Computed values

[r²SCAN] Al₉Zn₃Ca₃Te₂₀ (space group R3, rhombohedral): volume per atom = 32.4 Å3/atom
[r²SCAN] (123̄0) Nb₃Te₄ surface (space group P6₃/m, hexagonal): surface energy = 0.59 J/m^2
[HSE] BeAl2SiO6 (space group C2): calculated band gap Eg = 6.85 eV
[r2SCAN+rVV10] Zn₃Ge₂Te₆ (space group P3m1, trigonal): ρ = 5.94 g/cm³, energy above the convex hull of competing phases = 101 meV atom⁻¹, cohesive energy of the solid = 2.76 eV per atom, total density of states (TDOS) at EF = 0.49 per eV per atom
[r²SCAN] Al₄PbBaB₄O₁₄ (space group Amm2, orthorhombic): shear modulus of elasticity = 39 GPa, elastic modulus = 103 GPa
[r²SCAN] (111) Re₂Hf₃N surface (space group P4₁32, cubic): surface energy = 2.56 J/m^2
[r2SCAN, harmonic] RbV4O10 (space group C2/m): minimum optical phonon frequency at q = 0 (r2SCAN, imaginary given as negative) = 64 cm^-1, frequency of the top phonon branch at Γ at the r2SCAN level, ignoring LO-TO splitting = 1080 cm^-1, r2SCAN frequency of the softest cell-doubling mode (imaginary shown as negative) = 29 cm^-1, softest unstable phonon frequency calculated with the r2SCAN functional (negative, or 0 if there is none) = 0 cm^-1, highest frequency in the r²SCAN phonon dispersion = 1080 cm^-1, average phonon frequency (r2SCAN) = 376 cm^-1
[HSEsol] SnBe₇Cu₁₆SrSi₇Te₃₂ (space group Cmm2, orthorhombic): volume per atom = 25.3 Å3/atom
[r2SCAN+U] pseudobrookite ferric titanate: shear modulus of elasticity = 73 GPa, elastic modulus = 193 GPa
[r²SCAN] MgSr₂₀Ba₆O₂₆ (space group I4mm, tetragonal): E_form = -2.81 eV per atom
[r²SCAN] Rh₂Er₅B₈ (space group Cmmm, orthorhombic), ISPIN = 1: volume per atom = 13.2 Å3/atom
[HSE] cobalt aluminate (space group Fd3̄m, cubic): calculated smallest direct gap = 5.20 eV, ρ = 4.43 g/cm³, energy above the convex hull of competing phases = -60 meV atom⁻¹; vs experiment: density = 4.5 g/cm³ (spinel, X-ray density); CoAl2O4 (Fd-3m): band gap = 3.9 eV (powder, nanostructure, diffuse reflectance)